## B2 LuZn (No. 221)
r²SCAN results
cell volume per atom: 21 Å³/atom
expt.: volume = 21.27 Å³/atom (diffraction)

## tetragonal TaNi2Si2 (No. 139)
r²SCAN results
cell volume per atom: 13 Å³/atom

## rhombohedral Sn4As7N (No. 146)
HSEsol results
cell volume per atom: 22 Å³/atom

## zinc-blende ZnS (F-43m), +1% biaxial strain in the (111) plane
r²SCAN results
cell volume per atom: 20 Å³/atom
expt.: unstrained ZnS (F-43m): volume = 19.09 Å³/atom (diffraction)